Simulation summary

SnS2(001) surface in #227, 10.4 Å film by PBEsol -> EA 5.1 eV; vs experiment: SnS2 (2H polytype, hexagonal layered, P-3m1): electron affinity = 4.16 eV (single crystal, (001) face, 300 K, IPES and XPS secondary electron cut-off)
Ga2InAlP3As in #6, neutral vacancy on the As sublattice, 32-atom cell by PBEsol -> mean radial displacement of the defect's first coordination shell (positive outward) -0.269 Å, maximum host-atom displacement 0.885 Å
Nb3W2Mo in P3m1, (11-20) surface, 9.1 Å film by LDA (remark: doubtful: it includes the strain energy of another functional's geometry) -> surface energy σ 3.0 J/m^2
α-AgF2, free-standing 2D crystal, 1 layer by r²SCAN+D3(BJ) -> density of states N(E) averaged over approximately EF ± 0.2 eV 0.777 states/eV per atom
KCu4S3 in P4/mmm, P substituting for S (8-fold site), 1 in 12 by PBEsol -> density of states N(E) averaged over approximately EF ± 0.4 eV 0.397 states/eV per atom
KI(110) surface in #221, 15.4 Å film by PBE -> EA 2.0 eV; vs experiment: KI (Fm-3m): electron affinity = 1.1 eV
SnHfSe4 in #10, free-standing 2D crystal, 1 layer by RPBE (remark: doubtful: it includes the strain energy of another functional's geometry) -> ΔEf -0.8 eV atom⁻¹
Mo3S4Se2 in #8, free-standing 2D crystal, 2 layers by HSE06@PBE (remark: doubtful) -> ionisation energy 4.9 eV
δ′-Ti2N in I41/amd by PBEsol -> volume per atom 12 Å^3/atom; vs experiment: volume = 12.58 Å³/atom (diffraction)
BiS2(001) surface in #12, 13.2 Å film by PBE0@PBE -> calculated band gap 2.4 eV; vs experiment: BiS2 (monoclinic high-pressure phase, C2/m): band gap = 1.1 eV (powder, UV-Vis-NIR spectroscopy)
TaCu in R-3m, (10-10) surface, 6.5 Å film by PBE -> density of states N(E) averaged over approximately EF ± 0.2 eV 0.720 states/eV per atom
GeBi2Te4 in R-3m, sheet, 2 layers by rev-vdW-DF2 -> EA 4.4 eV
SnZrS2Se2 in #156, In dopant on a Sn site, 1 in 4 by r²SCAN+D3(BJ) -> a 3.719 Å, c lattice constant 12.18 Å, average distance from the dopant site to its 6 nearest neighbors 2.682 Å, ΔV_atom/V_atom -0.082 %
zincblende ZnS in #216 by PBEsol -> volume per atom 20 Å^3/atom; vs experiment: volume = 19.84 Å³/atom (diffraction)
GaIn3N3As in #6 by PET-MAD-S 1.6 (machine-learned potential) -> Voigt–Reuss–Hill shear modulus 45.10 GPa, aggregate Young's modulus Y (VRH) 118.9 GPa, Voigt-Reuss-Hill Poisson ratio ν_VRH 0.318, calculated Vickers hardness (empirical relation) 6.810 GPa
TaNbC2 in P-6m2, (11-20) surface, 9.1 Å film by PBE -> density of states N(E) averaged over approximately EF ± 0.2 eV 0.561 states/eV per atom
cubic ScN(001) surface, 17.9 Å film by LDA -> work function Φ 3.9 eV
AgTi2(001) surface in #139, 17.8 Å film by LDA (VWN) -> density of states N(E) averaged over approximately EF ± 0.2 eV 1.282 states/eV per atom
Sc2GaN3 in Cmc21, Mg substituting for Sc, 1 in 12 by PBE (remark: doubtful: it includes the strain energy of another functional's geometry) -> ΔE_sub 3.0 eV
AlIn4P3As2(11-20) surface in #160, 4.2 Å film by PBE -> EA 3.6 eV
Sc2Ge2SeS4 in P3m1 by rev-vdW-DF2 -> volume per atom 21 Å^3/atom
Cu2Sb-type MnAlGe in P4/nmm, (001) surface, 11.7 Å film by LDA -> net spin moment 0.6 μB/atom
MoSeTe in P-3m1 by rev-vdW-DF2 -> a 3.419 Å, c lattice constant 13.57 Å
ordered W0.8Mo0.2N in #38 by PBEsol -> K0 399 GPa